1. SrRu2S6 (P-31m): PET-OMAD-S (machine-learned potential) compression modulus 94 GPa
2. AuCu3-type PuAl₃: DFT (PBEsol) density of states N(E) averaged over approximately EF ± 0.4 eV 1.070 states/eV per atom, maximum local spin moment 4.833 μ_B
3. Cd₄SSeTe₂ (I4̄2m): Stillinger-Weber (force field) single-crystal elastic constant C44 30.55 GPa, VRH Poisson's ratio 0.276, polycrystalline longitudinal sound velocity 3.813 km/s, polycrystalline transverse sound velocity 2.122 km/s, Debye temperature from elastic constants 226.6 K
4. Ca₃GeO (Imma), -1% uniaxial deformation along [100]: hybrid DFT (HSE06) a 6.599 Å, unit-cell edge length b 9.444 Å, length of lattice vector c 6.698 Å, density 3.323 g/cc, average nearest-neighbor distance 2.511 Å, minimum distance from Ca to its nearest neighbors 2.357 Å; vs experimental value: Ca3GeO (Imma): a = 6.676, b = 9.441, c = 6.676 Å (single crystal, 100 K, single-crystal XRD, on the paper's own axes)
5. Ga4Al3N2As5 (Imm2): LAK average electron effective mass 0.13 m_0
6. In₄S₄SeTe (C2/m): DFT (PBEsol) computed VBM–CBM gap 0.00 eV
7. Fe2Pt3Pd7 (C2/m), +3.6% shear strain between [010] and [100]: vdW-DF-cx density of states N(E) averaged over approximately EF ± 0.4 eV 1.035 states/eV per atom, electron spin polarization in an energy window around EF -22.17 %, maximum local spin moment 3.213 μ_B
8. CsNa₂P (R3̄m): DFT (PBEsol) (remark: doubtful: the gap is so narrow that the bands may be inverted) hole effective mass (harmonic mean over directions) 0.242 m_0
9. TaNb₁₀ (C2/m), at p = 5 GPa: DFT (r2SCAN) average volume per atom 17.5 A^3/atom
10. Mo₇Ru (Im3̄m): DFT (LDA) density of states N(E) averaged over approximately EF ± 0.2 eV 1.013 states/eV per atom
11. 1T-TaS2 (P-3m1), -2.25% uniaxial strain along [11-20]: r2SCAN+D3(BJ) density of states N(E) averaged over approximately EF ± 0.2 eV 0.476 states/eV per atom, ⟨vF⟩ 5.557 10⁵ m/s, strain energy per atom 5.316 meV/atom, uniaxial stress σ (positive in tension) -3.948 GPa
12. NiPtF₆ (R3̄): vdW-DF-C09 maximum local spin moment 1.606 μ_B
13. B₄NP₂As (Pmm2): SevenNet-l3i5+D3(BJ) (machine-learned potential) lowest optical phonon frequency at Γ (imaginary shown as negative) -120.1 cm-1
14. YScCu₂O₄ (P3̄m1), -2.4% (0001) biaxial strain: DFT (r2SCAN) average volume per atom 13.6 A^3/atom
15. BaPbAs (P2₁/m), at the lattice parameters of BaSbAs: DFT (r2SCAN) (remark: doubtful) density of states N(E) averaged over approximately EF ± 0.2 eV 0.548 states/eV per atom
16. LuCr₂AlO₆ (R3), at the lattice parameters of ScCr₂AlO₆: PBEsol+DMFT maximum dynamically screened moment of a d shell in the paramagnetic state 2.898 μ_B, largest instantaneous d-shell moment m_inst 3.044 μ_B
17. TiMoS2Te2 (P-6m2), on the lattice of ZrMoS2Te2: r2SCAN+rVV10 average nearest-neighbor distance 2.622 Å, avg. NN distance at the Ti site (6 neighbors) 2.515 Å
18. Mn₃Sn (Fm3̄m), -1.5% uniaxial deformation along [001]: DFT (PBEsol) (remark: not the ground state) average volume per atom 13.7 A^3/atom; vs experimental value: unstrained Mn3Sn (P63/mmc): volume = 15.77 Å³/atom (diffraction)
19. Sr₃WS₆ (C2/m): DFT (r2SCAN) computed VBM–CBM gap 0.62 eV
20. FeCo₃ (P6₃/mmc): hybrid DFT (HSE06) density of states N(E) averaged over approximately EF ± 0.2 eV 0.268 states/eV per atom, electron spin polarization in an energy window around EF -9.31 %, maximum local spin moment 3.269 μ_B
21. CaNi₂Al (P4/mmm): SevenNet-l3i5 (machine-learned potential) lowest optical phonon frequency at Γ (imaginary shown as negative) 136.2 cm-1
22. Cu2CdGeTe4 (P1): MACE-MPA-0 (machine-learned potential) modulus of rigidity (Hill average) 11.51 GPa, Young's modulus (Voigt–Reuss–Hill average) 31.40 GPa, maximum phonon frequency at Γ (simulation cell) 191.3 cm-1, energy relative to the ordered I4̄2m structure 47.27 meV/atom, VRH Poisson's ratio 0.364, polycrystalline longitudinal sound velocity 3.079 km/s
23. LiIrS₂ (P3̄m1): hybrid DFT (HSE06) single-crystal elastic constant C33 92.23 GPa, single-crystal elastic constant C44 29.46 GPa, VRH Poisson's ratio 0.265, polycrystalline longitudinal sound velocity 4.555 km/s, polycrystalline transverse sound velocity 2.577 km/s, Debye temperature from elastic constants 340.3 K
24. Sr₂Au₁₀AlGa (P4̄m2): SevenNet-0 (machine-learned potential) average volume per atom 20.5 A^3/atom
25. Sn₆N₆TeS₂ (P3̄1m): AM05 average volume per atom 16.3 A^3/atom
26. Mo₂Co₃Si Laves phase, at the lattice parameters of Mn₂Co₃Si: PET-OMat-S (machine-learned potential) single-crystal elastic constant C44 124.7 GPa, VRH Poisson's ratio 0.257, polycrystalline longitudinal sound velocity 6.850 km/s, polycrystalline transverse sound velocity 3.920 km/s, Debye temperature from elastic constants 567.8 K
27. In₅Sn₂ (C2/m): DFT (PBEsol) average volume per atom 25.6 A^3/atom
28. HfNb3Si2Ge2 (Pm), +1.2% shear strain between [001] and [010]: DFT (r2SCAN) density of states N(E) averaged over approximately EF ± 0.2 eV 0.523 states/eV per atom, strain energy per atom 0.903 meV/atom, shear stress σs 1.482 GPa
29. Al₃B₅N₅P₃ (P3m1): r2SCAN+D3(BJ) (remark: doubtful) formation energy per atom -0.32 eV atom⁻¹
30. TiSnS2Se2 (Cm), -2.4% uniaxial strain along [010]: r2SCAN+D3(BJ) a 13.74 Å, unit-cell edge length b 3.499 Å, length of lattice vector c 6.458 Å, density 4.724 g/cc, average nearest-neighbor distance 2.502 Å, minimum distance from Sn to its nearest neighbors 2.551 Å
31. Cd2Sn2SiO8 (C2/m), at 5 GPa: MACE-MPA-0 (machine-learned potential) average volume per atom 12.7 A^3/atom
32. Lu₈O₈H₇F (R3m), at p = 20 GPa: DFT (PBEsol) average volume per atom 10.3 A^3/atom